Computed values

[GGA-PBEsol] Ga₂SbBi (space group I4̄2d), keeping the Al₂SbBi lattice (remark: without LO-TO splitting): highest zone-center phonon = 203 cm⁻¹
[SevenNet-l3i5 (machine-learned potential)] BaSiF (space group R3̄m) (remark: without LO-TO splitting): highest zone-center phonon = 254 cm⁻¹
[N12] K2CaMgAs2 (space group P-4m2) (remark: without LO-TO splitting): highest zone-center phonon = 248 cm⁻¹
[HISS] ZnSiN₂ (zinc silicon nitride) (space group I4̄2d) (remark: without LO-TO splitting): highest zone-center phonon = 932 cm⁻¹
[DFT-LDA] 1T-stannic selenide (space group P3̄m1) (remark: without LO-TO splitting): highest zone-center phonon = 242 cm⁻¹
[PET-OMat-S (machine-learned potential)] Hf2ZrTa3Ti6 (space group Cmmm), on the lattice of Hf2ZrTa3Mn6 (remark: without LO-TO splitting): highest zone-center phonon = 283 cm⁻¹
[GGA-PBEsol] α-WSnO₄ (remark: without LO-TO splitting): highest zone-center phonon = 952 cm⁻¹; vs experiment: highest zone-centre phonon 778 cm⁻¹ (powder, micro-Raman spectroscopy)
[r²SCAN] Mo2IrSi3 (space group P4/mmm), +2% biaxial strain in the (110) plane (remark: without LO-TO splitting): highest zone-center phonon = 361 cm⁻¹
[r²SCAN] Sn3PbSi2 (space group Imm2), on the lattice of Sn3GeSi2 (remark: without LO-TO splitting): highest zone-center phonon = 364 cm⁻¹
[r²SCAN] L10 NiFe (space group P4/mmm), +1% biaxial strain in the (110) plane (remark: without LO-TO splitting): highest zone-center phonon = 301 cm⁻¹
[GGA-PBEsol] ordered CuIn₀.₅Ga₀.₅Te₂ (space group I4̄), (110) in-plane biaxial strain of +0.75% (remark: without LO-TO splitting): highest zone-center phonon = 193 cm⁻¹
[GGA-PBEsol] β-copper(I) gallium oxide (remark: without LO-TO splitting): highest zone-center phonon = 678 cm⁻¹; vs experiment: CuGaO2 (rhombohedral delafossite, R-3m): highest zone-centre phonon 729 cm⁻¹ (Raman spectroscopy)